DFT results

When a free-standing 2D crystal of orthorhombic Sn$_{2}$SSe (Amm2, no. 38) (1-layer slab) is calculated with rev-vdW-DF2 (remark: doubtful), the ionisation energy is 4.50 eV. When rhombohedral GST124 (GeSb$_{2}$Te$_{4}$) (R-3m, no. 166) is calculated with GGA-PBEsol, the lattice parameter a is 4.246 Å and the cell parameter along the c axis is 38.78 Å. When it is measured, a = 4.25, c = 41 Å (trigonal). When a (110)-oriented tetragonal NbNO surface (I4$_{1}$md, no. 109) (film thickness 7.0 Å) is calculated with HSE06@PBE, the calculated E$_{g}$ is 3.33 eV. When NbNO (P21/c) is measured, the band gap is 2.1 eV (film). We ran r²SCAN on a (100)-oriented anti-ThCr2Si2-type La$_{2}$BiO$_{2}$ surface (film thickness 6.1 Å) (remark: doubtful) and found that its density of states within about 0.2 eV of the Fermi energy is 0.220 states/eV per atom. When Al at the W position in tetragonal WSiO$_{4}$ (I-4m2, no. 119) (site fraction 1/4) is calculated with r²SCAN (remark: doubtful: it includes the strain energy of another functional's geometry), the energy of substitution is -5.01 eV. When Al3GaSe4 (I-42m) is calculated with PET-OMat-S (machine-learned potential), the highest Γ-point phonon frequency of the simulation cell is 361.6 cm-1. We ran GGA-PBEsol on Sb at the Mo position (site 2 of 2) in hexagonal molybdenum monoarsenide (MoAs) (P6$_{3}$/mmc, no. 194) (site fraction 1/16) and found that its density of states within about 0.4 eV of the Fermi energy is 0.491 states/eV per atom. When a neutral Ta vacancy defect (site 2 of 2) in hexagonal Ta$_{4}$MnS$_{8}$ (P6$_{3}$/mmc, no. 194) (26-atom cell, μ$_{i}$ = μ$_{i}$(pure element)) is calculated with WC (remark: doubtful: it includes the strain energy of another functional's geometry), the formation energy is 5.13 eV.